DFT results

## TaNb8C3P5SBr (R3m, rhombohedral)
r2SCAN+D4 results
net magnetic moment: 0.00 μB/atom

## SiPSe (P21, monoclinic)
r2SCAN+rVV10 results
net magnetic moment: 0.00 μB/atom

## TiNi12Si3 (Im-3m, cubic)
r²SCAN results
net magnetic moment: 0.00 μB/atom

## Gd2BeB2O7 (P-421m, tetragonal)
r²SCAN results
remark: the magnetic order is undecided
net magnetic moment: 0.00 μB/atom

## Tl2Ag7Zn16Al7Te32 (Cmm2, orthorhombic)
HSEsol results
net magnetic moment: 0.00 μB/atom

## Sc5Ir4Ga (P4/m, tetragonal)
r²SCAN results
net magnetic moment: 0.00 μB/atom

## wurtz-stannite Ag2CdSiS4
HSE results
net magnetic moment: 0.00 μB/atom

## Sr2CuGaO3S (P4/nmm, tetragonal)
r²SCAN results
net magnetic moment: 0.00 μB/atom

## Zr3PS4 (P63/mmc, hexagonal)
r²SCAN results
net magnetic moment: 0.00 μB/atom

## inverse Heusler Mn2NiSn
r²SCAN results
net magnetic moment: 0.08 μB/atom
lab value: Mn2NiSn (alloy, Fm-3m): saturation moment per atom = 0.7 μB (3 K, SQUID M(H) extrapolated from 7 T to zero field)

## CaHgMo2O8 (I-4, tetragonal)
r2SCAN+rVV10 results
net magnetic moment: 0.00 μB/atom

## BiO(NO3) (P21/m, monoclinic)
optB86b-vdW results
net magnetic moment: 0.00 μB/atom

## Cs2LiAlTe2Br2 (P2/c)
r2SCAN+rVV10 results
net magnetic moment: 0.00 μB/atom

## Bi7Ta3O18 (P1, triclinic)
r²SCAN results
net magnetic moment: 0.00 μB/atom

## Rb2SrPbF6 (P21/c, monoclinic)
r2SCAN+U results
net magnetic moment: 0.00 μB/atom

## Ag2MoO4 (Pnnm, orthorhombic)
r2SCAN+rVV10 results
net magnetic moment: 0.00 μB/atom

## Ca3PbSnAs2Se2 (R-3m, rhombohedral)
r2SCAN+rVV10 results
net magnetic moment: 0.00 μB/atom

## YInSe3 (R3m, rhombohedral)
vdW-DF3-opt2 results
net magnetic moment: 0.00 μB/atom

## CoV3O9 (C2/c, monoclinic)
r²SCAN results
net magnetic moment: 0.00 μB/atom

## BaHfN2 (R-3m, rhombohedral)
r²SCAN results
net magnetic moment: 0.00 μB/atom

## KTi6C4O4 (P21/m, monoclinic)
r²SCAN results
net magnetic moment: 0.00 μB/atom

## MgCN2 (I-42d, tetragonal)
r2SCAN+rVV10 results
net magnetic moment: 0.00 μB/atom

## W25Mo3GeAs (P4mm)
r²SCAN results
net magnetic moment: 0.00 μB/atom

## Sr3C14O3 (P-6, hexagonal)
r2SCAN+rVV10 results
net magnetic moment: 0.00 μB/atom